DFT results

We ran WC on Sn₃AsO₄F₃ (R3, no. 146) and found that its mean atomic volume is 17 A^3/atom.
We ran DFT-PBEsol on the magnesium mercury zinc selenide MgHgZnSe₃ (Pmm2, no. 25) and found that its mean atomic volume is 26 A^3/atom.
We ran r2SCAN+D3(BJ) on Hf₂Sn₂Te₃S₅ (P1, no. 1) and found that its mean atomic volume is 27 A^3/atom.
We ran PET-MAD-S 1.6 (machine-learned potential) on SrCaCl2 (R-3m) (remark: doubtful: it relaxed to a cell whose proportions differ from the given one's by over 8%) and found that its mean atomic volume is 36 A^3/atom.
We ran DFT-HSE06 on the strontium lithium magnesium phosphide Sr₃Li₂Mg₂P₄ (P-3m1, no. 164) and found that its mean atomic volume is 23 A^3/atom.
When CaCoSn (P4/nmm) is calculated with DFT-PBEsol, the mean atomic volume is 22 A^3/atom.
When the Ir-Ni-Al-In compound Ir₄Ni₂AlIn₅ (I4/mmm, no. 139) is calculated with DFT-r2SCAN, the mean atomic volume is 16 A^3/atom.
When zincblende cadmium telluride (F-43m, no. 216) is calculated with Stillinger-Weber (force field), the mean atomic volume is 34 A^3/atom. As measured, it has a volume of 34.01 Å³/atom (diffraction).
When the titanium tantalum tungsten carbide Ti₂Ta₃WC₃ (P3m1, no. 156) is calculated with rev-vdW-DF2, the mean atomic volume is 13 A^3/atom.
When the hafnium niobium nitride HfNb₃N₄ (I4/mmm, no. 139) is calculated with MACE-MPA-0 (machine-learned potential), the mean atomic volume is 11 A^3/atom.
When zirconium mononitride (P-62m, no. 189) is calculated with DFT (LDA), the mean atomic volume is 13 A^3/atom. When ZrN (Fm-3m) is measured, the volume is 11.99 Å³/atom (diffraction).
We ran BEEF-vdW on LaBiRuAlO6 (R3) (at 12 GPa) and found that its mean atomic volume is 11 A^3/atom.
We ran r2SCAN+D3(BJ) on palladium dioxide (P6₃mc, no. 186) and found that its mean atomic volume is 11 A^3/atom.
We ran DFT-r2SCAN on the Nb-Cu-Al compound NbCuAl (P6₃/mmc, no. 194) and found that its mean atomic volume is 15 A^3/atom.
We ran DFT-PBEsol on the Ta-Nb-V compound Ta₄Nb₂V (Cmmm, no. 65) and found that its mean atomic volume is 17 A^3/atom.
We ran DFT-r2SCAN on the sodium nickel zinc oxide Na₂NiZnO₄ (P2/m, no. 10) (+1.2% uniaxial strain along [100]) and found that its mean atomic volume is 10 A^3/atom.
When Hg2Ge2N3As (C2) is calculated with revPBE0, the mean atomic volume is 17 A^3/atom.
When the yttrium lutetium boride Y₃LuB₄ (Cm, no. 8) (+1.6% biaxial strain in the (001) plane) is calculated with DFT-r2SCAN, the mean atomic volume is 18 A^3/atom.
When L10 manganese aluminum (+0.5% uniaxial strain along [100]) is calculated with DFT-PBEsol, the mean atomic volume is 13 A^3/atom.
We ran DFT-PBEsol on the Ti-Cu-Pd compound TiCu₂Pd (P4/mmm, no. 123) and found that its mean atomic volume is 13 A^3/atom.
When wurtzite zinc(II) oxide (P6₃mc, no. 186) (-3% biaxial strain in the (10-10) plane) is calculated with DFT (LDA), the mean atomic volume is 11 A^3/atom. When unstrained ZnO (P63mc) is measured, the volume is 11.90 Å³/atom (298 K, diffraction).
We ran DFT-PBEsol on the calcium palladium fluoride CaPdF₆ (Fm-3m, no. 225) (+1% biaxial strain in the (111) plane) and found that its mean atomic volume is 18 A^3/atom. Experimentally, unstrained CaPdF6 (R-3) has a volume of 14.18 Å³/atom (diffraction).
We ran BEEF-vdW on Ge₂Zn₃O₅ (Cm, no. 8) and found that its mean atomic volume is 15 A^3/atom.
We ran DFT-r2SCAN on the calcium platinum silicide CaPtSi₃ (I4mm, no. 107) and found that its mean atomic volume is 18 A^3/atom.